Simulation summary

monoclinic InGa2Al5As8 (space group #8) by DFT-HSE06 → calculated largest spacing between adjacent energy levels near the Fermi level 1.796 eV, calculated gap between the highest occupied and lowest unoccupied levels 1.796 eV
monoclinic thallium molybdate (space group #5), tungsten incorporated on the molybdenum sublattice, 1 in every 4 substituted by HISS → calculated largest spacing between adjacent energy levels near the Fermi level 4.708 eV, calculated gap between the highest occupied and lowest unoccupied levels 4.708 eV
wolframite-type magnesium molybdate, gallium incorporated on the molybdenum sublattice, 1 in every 4 substituted by DFT-PBEsol → calculated largest spacing between adjacent energy levels near the Fermi level 2.011 eV, calculated gap between the highest occupied and lowest unoccupied levels 0.000 eV [expt.: undoped MgMoO4 (C2/m): band gap = 4.97 eV (single crystal, optical absorption edge)]
monoclinic FeTeO3F (space group #14) by HSE12 (remark: not the ground state) → calculated largest spacing between adjacent energy levels near the Fermi level 4.058 eV, calculated gap between the highest occupied and lowest unoccupied levels 4.058 eV, maximum spin magnetic moment on a single atom 4.218 Bohr magnetons